Calculated properties

- Pb2ZrSnO6 (Pmm2), -1% biaxial strain in the (001) plane: PET-OMAD-S (machine-learned potential) volume per atom 13.9 Å³/atom
- tetragonal Mo₅Si₃ (I4/mcm, No. 140): DFT-PBE volume per atom 14.6 Å³/atom; vs observed: volume = 14.17 Å³/atom (diffraction)
- olivine-type MgMnGeO₄: PBE+U lattice constant a 10.78 Å, cell parameter along the b axis 6.243 Å, cell parameter along the c axis 5.009 Å
- tetragonal TlS (I4/mcm, No. 140): DFT-PBE volume per atom 28.0 Å³/atom; vs observed: volume = 25.76 Å³/atom (diffraction)
- ZrSnTe4, sheet: DFT (LDA) ΔE_f -0.37 eV atom⁻¹
- Cd5Hg3Te8 (Pm), Pm order with 54% unlike pairs: DFT (r2SCAN) volume per atom 35.4 Å³/atom
- CdSnS₃, two-dimensional crystal, +0.75% in-plane biaxial strain: DFT-PBEsol ⟨d_NN⟩ 2.546 Å, out-of-plane distance between the outermost atoms 6.135 Å, minimum first-shell distance around Sn 2.608 Å, d_max from Sn to its first coordination shell 2.665 Å
- SiO2 (I4/mmm): non-SCC DFTB (tight binding) volume per atom 16.7 Å³/atom; vs observed: SiO2 (P3121): volume = 12.62 Å³/atom (diffraction)
- In (Pm-3m): r²SCAN+D4 mean density of states in a window of roughly ±0.2 eV centred on E_F 0.515 states/eV per atom, mean magnitude of the group velocity on the Fermi surface 13.85 10⁵ m/s, C11 89.82 GPa, C12 14.29 GPa, C44 -5.57 GPa
- Au₃In₄Sn₂ (P3̄m1, No. 164), +0.75% uniaxial deformation along [0001]: DFT (r2SCAN) mean density of states in a window of roughly ±0.2 eV centred on E_F 0.335 states/eV per atom, E_strained − E_unstrained 0.215 meV atom⁻¹, uniaxial tensile stress (negative in compression) 0.534 GPa
- GeSiN₂O (Cc, No. 9), Cc chemical order, 43% hetero-pairs: PBE+D3 (remark: doubtful: it includes the strain energy of another functional's geometry) ΔE_f -1.16 eV atom⁻¹
- Ga₃PAs₂ (P3m1, No. 156), +2.25% shear deformation between [11̄00] and [0001]: PET-OMat-S (machine-learned potential) E_strained − E_unstrained 1.291 meV atom⁻¹, shear stress σ_s 0.820 GPa
- Ti₅CoSb₂ (I4/mcm, No. 140), +1.5% biaxial strain parallel to (100): DFT-PBE volume per atom 17.7 Å³/atom
- Ruddlesden–Popper Ba₃Zr₂O₇: DFT-PBEsol volume per atom 15.8 Å³/atom
- GaP (P6₃/mmc, No. 194): rVV10 compression modulus 40 GPa; vs observed: GaP (zincblende, F-43m): bulk modulus = 88.7 GPa
- Cd₄HgSe₅ (I4̄m2, No. 119), +3% biaxial strain parallel to (100): DFT-PBEsol volume per atom 29.3 Å³/atom
- ZnSn3O4 (I4mm), +1% uniaxial strain along [001]: PBE+D3(BJ) average transverse strain -0.057 %
- BaTaSbO₆ (F4̄3m, No. 216), in the unit cell of SrTaSbO₆: DFT-PBEsol static k value 18.6
- VN (P63mc), at 8 GPa: CHGNet 0.3.0 (machine-learned potential) (remark: doubtful: it relaxed to a cell whose proportions differ from the given one's by over 8%; without LO-TO splitting) highest Γ-point phonon frequency 576 cm⁻¹
- MgCuZn (Imma, No. 74), +3% strain along [100], no Poisson relaxation: DFT-PBEsol ⟨d_NN⟩ 2.639 Å, minimum first-shell distance around Mg 2.888 Å, d_max from Mg to its first coordination shell 3.111 Å
- AgCuCl₂ (P3m1, No. 156), +1.2% biaxial strain parallel to (0001): DFT (LDA) volume per atom 20.4 Å³/atom
- Sc₂AlN₃ (I4/mmm, No. 139): DFT (r2SCAN) (remark: doubtful: it includes the strain energy of another functional's geometry) ΔE_f -1.84 eV atom⁻¹
- BaPbHf₂O₆ (Pmm2, No. 25), +2.4% uniaxial deformation along [001]: DFT-PBEsol (remark: without LO-TO splitting) highest Γ-point phonon frequency 748 cm⁻¹
- Cd₂SeTe (Pmn2₁, No. 31): DFT (r2SCAN) lattice constant a 4.487 Å, cell parameter along the b axis 7.773 Å, cell parameter along the c axis 7.331 Å, D_calc 5.603 g/cm^3, ⟨d_NN⟩ 2.702 Å, minimum first-shell distance around Te 2.810 Å
- hexagonal LiIO₃: DFT (LDA) computed E_gap 2.63 eV; vs observed: band gap = 4.0 eV (298 K)
- cubic perovskite CsPbF₃: SevenNet-0 (machine-learned potential) ΔE_f -2.51 eV atom⁻¹
- NiCoSeTe, two-dimensional crystal: PET-OMat-S (machine-learned potential) ΔE_f -0.16 eV atom⁻¹
- BAlAsBi (P3m1, No. 156): PBE+D4 ΔE_f 0.23 eV atom⁻¹
- MgAg2Cd (Fm-3m): DFT (r2SCAN) volume per atom 18.3 Å³/atom; vs observed: volume = 18.29 Å³/atom (diffraction)
- GaAlPSb (P3m1, No. 156), +2% biaxial strain parallel to (0001): PET-OMAD-S (machine-learned potential) E_strained − E_unstrained 7.093 meV atom⁻¹, mean in-plane normal stress in the tension-positive convention 2.241 GPa
- PdNi₂Si₃ (P4mm, No. 99): DFT (LDA) lattice constant a 3.176 Å, cell parameter along the c axis 14.34 Å, D_calc 7.072 g/cm^3, ⟨d_NN⟩ 2.315 Å, minimum first-shell distance around Pd 2.400 Å, d_max from Pd to its first coordination shell 2.760 Å
- Pb₂ZrTiO₆ (Pmm2, No. 25), pressurized to 10 GPa: revTPSS computed direct gap E_g,dir 2.355 eV